DFT results

- NdAlGe (I4₁md, tetragonal): DFT-r2SCAN average volume per atom 22.2 Å³ per atom
- YbB₆ (Pm3̄m, cubic): BEEF-vdW cell parameter a 4.132 Å; vs experiment: a = 4.144 Å (CaB6 type)
- dwornikite (NiSO₄·H₂O): HSE06, Reuss's bound, as under hydrostatic pressure compression modulus 59 GPa; vs experiment: bulk modulus = 63.4 GPa (single crystal, single-crystal XRD in a diamond-anvil cell to 2.3 GPa)
- rutile-type CrO₂: r²SCAN+D4 longitudinal elastic wave velocity 9.25 km s⁻¹, transverse sound velocity 5.00 km s⁻¹, Debye temperature 773 K